saltonseaite (K3NaMnCl6) (R-3c): calculated and measured properties

Volume
- lab: 26.80 Å³/atom (diffraction)
- calculated, r2SCAN+U+rVV10: 25.74 Å³/atom